RhGa2 [I4/mcm]
functional: PBEsol
bulk elastic modulus: 121 GPa

Rb2HfBr4I2 [C2/m]
functional: HSE06
remark: doubtful
electron band mass: 1.60 m0

ordered BaGe$_{0.5}$Si$_{0.5}$N$_{2}$ [I-4, no. 82]
functional: PBEsol
calculated E$_{gap}$: 2.38 eV

rocksalt lead telluride, +1.5% uniaxial strain along [110]
functional: r2SCAN
remark: without LO-TO splitting
highest phonon wavenumber at q = 0 (without LO–TO splitting): 22 1/cm
experiment: unstrained PbTe (Fm-3m): highest zone-centre phonon 31.69 cm⁻¹ (300 K, zone-centre TO phonon)

ordered Nb$_{0.5}$Ta$_{0.5}$S$_{1.5}$Se$_{0.5}$ [P3m1, no. 156]
functional: r²SCAN-L
remark: doubtful: it includes the strain energy of another functional's geometry
E$_{form}$: -1.09 eV/atom

HfNb$_{3}$S$_{8}$ [C2/m, no. 12]
functional: r²SCAN+D3(BJ)
mean density of states in a window of roughly ±0.4 eV centred on E$_{F}$: 0.491 states/eV per atom

Ir$_{2}$Ag [I4/mmm, no. 139]
functional: optB88-vdW
calculated E$_{gap}$: 0.00 eV

RbBa$_{2}$TaO$_{5}$ [Immm, no. 71]
functional: r2SCAN
remark: doubtful
directionally averaged hole effective mass (harmonic mean): 3.475 m0